Within MACE-MPA-0 (machine-learned potential), GeSi2N4 (I-42d) is found to have a ΔEf of -0.7 eV per atom.
A (100) slab of MgZn2O3 (C2/m) (8.9 Å film) was studied in LDA, where its ⟨dNN⟩ equals 2.012 angstrom, its slab thickness between the outermost nuclei equals 7.388 angstrom and its closest atom–atom distance equals 1.987 angstrom.
Within PBEsol, Pd2Ni3Ir3Si8 (Cm) is found to have a ΔEf of -0.7 eV per atom.
A (001) slab of rock-salt scandium monosulfide (Fm-3m) (10.3 Å film) was studied in PBEsol, where its mean density of states in a window of roughly ±0.2 eV centred on EF equals 0.631 states/eV per atom.
Within r2SCAN, a sheet of Ge4H (with Br for the outermost H) is found to have an ionization potential (IP) of 5.7 eV.
Within PBEsol, a (001) slab of tetragonal lanthanum niobate (8.8 Å film) is found to have an ionization potential (IP) of 6.7 eV.
A sheet of MoReS4 (Pm) (2 layers) was studied in vdW-DF-cx, where its mean density of states in a window of roughly ±0.2 eV centred on EF equals 0.490 states/eV per atom.
Within HSEsol, a (11-20) slab of MgHgSeTe (P3m1) (6.7 Å film) is found to have an ionization potential (IP) of 6.3 eV.
Within PBE, Fe2GaN3 (Imm2) is found to have a lattice parameter a of 3.101 angstrom, a unit cell dimension b of 9.441 angstrom, a unit cell dimension c of 4.213 angstrom, a density ρ of 6.015 g/cc, a ⟨dNN⟩ of 1.857 angstrom and a closest atom–atom distance of 1.830 angstrom.
Cl incorporated on the F sublattice (site 4 of 4) in GaAl2F9 (Cmmm) (1 in 18) was studied in PBE (remark: doubtful: it includes the strain energy of another functional's geometry), where its substitutional energy equals 3.9 eV.
The (111) surface of Cs2SnI6 (Fm-3m) (7.0 Å film) was studied in r2SCAN, where its ionization potential (IP) equals 6.1 eV. In the lab, Cs2SnI6 (Fm-3m) shows an ionisation energy of 5.94 eV (powder, 300 K, UPS).
Within PET-OMat-S (machine-learned potential), CoIr3C (P4/mmm) is found to have an incompressibility of 277 GPa.